1. trigonal Ti<sub>6</sub>C (P-31m), on the lattice of Ti6N: DFT-r2SCAN (remark: without LO-TO splitting) ω<sub>max</sub>(Γ) 611 cm⁻¹
2. monoclinic PbSnSTe (P2<sub>1</sub>/m): r²SCAN+rVV10+SOC volume per atom 28.9 A^3/atom
3. tetragonal Fr<sub>2</sub>ZnF<sub>4</sub> (I4/mmm): r²SCAN+D4+SOC volume per atom 19.7 A^3/atom
4. tetragonal KCaP (P4/nmm): PET-MAD-S 1.6 (machine-learned potential) volume per atom 31.2 A^3/atom
5. Be2Cd3STe4 (R3m): DFT-PBEsol formation enthalpy -0.28 eV atom⁻¹
6. Ca2Hf3ZrIr4 (C222): PET-OMAD-S (machine-learned potential) maximum phonon frequency at Γ (simulation cell) 231.9 cm⁻¹, ΔH<sub>mix</sub> relative to CaHf<sub>2</sub>Ir<sub>2</sub> (I4/mmm) and CaZr<sub>2</sub>Ir<sub>2</sub> (I4/mmm) 0.894 meV/atom
7. chalcopyrite CuGaSe<sub>2</sub>: DFT-PBEsol (remark: without LO-TO splitting) ω<sub>max</sub>(Γ) 244 cm⁻¹ [experiment: highest zone-centre phonon = 257 cm⁻¹ (polarised infrared reflectivity)]
8. cubic NaMoGa<sub>2</sub>F<sub>6</sub> (Fm-3m): DFT-HSE06 maximum site-projected spin moment 1.968 μB
9. rhombohedral La<sub>2</sub>Si<sub>2</sub>Te (R-3m): DFT (LDA) volume per atom 25.2 A^3/atom
10. YScGa2O4Se2 (I4mm): DFT-r2SCAN static k value 13.4
11. Pb2ZnO2I2 (C2/m): rVV10 lowest ω<sub>opt</sub>(Γ) (< 0 if imaginary) 49.88 cm⁻¹
12. Sr3Ca3Pt3Ag2Au (C2): PET-OMat-S (machine-learned potential) (remark: without LO-TO splitting) ω<sub>max</sub>(Γ) 178 cm⁻¹
13. PdAuCuSn2 (P3m1): PET-MAD-S 1.6 (machine-learned potential) (remark: without LO-TO splitting) ω<sub>max</sub>(Γ) 195 cm⁻¹
14. monoclinic Fe<sub>2</sub>O<sub>5</sub> (C2/m): DFT-r2SCAN (remark: not the ground state; doubtful) K<sub>0</sub> 115 GPa
15. orthorhombic BaScAgS<sub>2</sub>Se (Cmcm), at 2 GPa: DFT-r2SCAN longest Se bond length in the first coordination shell 2.759 angstrom, relative volume variation -3.382 %
16. rhombohedral SiP (R3m): mTASK computed band gap 1.08 eV [experiment: SiP (Cmc21): band gap = 1.71 eV]